First-principles data

According to r2SCAN meta-GGA, Mg3Zn3S5Se in P3m1 (remark: without LO-TO splitting) has a highest-frequency Γ mode without LO–TO splitting of 407 cm⁻¹. According to GGA-PBEsol, Sn3S2BrCl in Cm, No. 8 (remark: without LO-TO splitting) has a highest-frequency Γ mode without LO–TO splitting of 240 cm⁻¹. At the PET-MAD-S 1.6 (machine-learned potential) level, TaGa in Cmcm (remark: without LO-TO splitting) shows a highest-frequency Γ mode without LO–TO splitting of 283 cm⁻¹. At the r2SCAN meta-GGA level, Cd2SrO3 in P-3m1, No. 164 (remark: without LO-TO splitting) shows a highest-frequency Γ mode without LO–TO splitting of 462 cm⁻¹. At the CHGNet 0.3.0 (machine-learned potential) level, zinc-blende indium(III) phosphide in F-43m, No. 216 ((110) biaxial strain, ε = -1%) (remark: without LO-TO splitting) shows a highest-frequency Γ mode without LO–TO splitting of 213 cm⁻¹. Experimentally, InP (F-43m) has a highest zone-centre phonon of 304 cm⁻¹ (at room temperature, by Raman scattering, on a single crystal). At the N12 level, ScAlN2 in P4/mmm, No. 123 ((001) biaxial strain, ε = -0.8%) (remark: without LO-TO splitting) shows a highest-frequency Γ mode without LO–TO splitting of 621 cm⁻¹. According to SevenNet-0 (machine-learned potential), Sr2ZrNbO6 in Pm, No. 6 (keeping the Sr2ZrTiO6 lattice) (remark: without LO-TO splitting) has a highest-frequency Γ mode without LO–TO splitting of 700 cm⁻¹. At the HSE06 hybrid DFT level, Al3PAsSb in Cm, No. 8 (+2.25% shear deformation between [010] and [001]) (remark: without LO-TO splitting) shows a highest-frequency Γ mode without LO–TO splitting of 424 cm⁻¹. According to PET-OMat-S (machine-learned potential), InAg4Sn in C2/m, No. 12 (remark: without LO-TO splitting) has a highest-frequency Γ mode without LO–TO splitting of 138 cm⁻¹. At the HSE06 hybrid DFT level, InGaAsP in P-4m2 (-0.75% uniaxial strain along [001]) (remark: without LO-TO splitting) shows a highest-frequency Γ mode without LO–TO splitting of 352 cm⁻¹. According to r2SCAN meta-GGA, SnPtO4 in I4_1md, No. 109 (remark: without LO-TO splitting) has a highest-frequency Γ mode without LO–TO splitting of 788 cm⁻¹. At the MACE-MPA-0 (machine-learned potential) level, Pb2CdSnSe4 in P2/m, No. 10 (remark: without LO-TO splitting) shows a highest-frequency Γ mode without LO–TO splitting of 143 cm⁻¹. At the r2SCAN meta-GGA level, TiPd3Au2 in Cmmm, No. 65 (remark: without LO-TO splitting) shows a highest-frequency Γ mode without LO–TO splitting of 221 cm⁻¹. At the r2SCAN meta-GGA level, MgYIr2Ge2 in P-3m1, No. 164 (remark: without LO-TO splitting) shows a highest-frequency Γ mode without LO–TO splitting of 344 cm⁻¹. According to r2SCAN meta-GGA, Be3ZnSe4 in P-43m, No. 215 (under an applied pressure of 7.5 GPa) (remark: without LO-TO splitting) has a highest-frequency Γ mode without LO–TO splitting of 605 cm⁻¹. At the GFN1-xTB (tight binding) level, In4PAs2Sb in Pmm2 (remark: without LO-TO splitting) shows a highest-frequency Γ mode without LO–TO splitting of 326 cm⁻¹.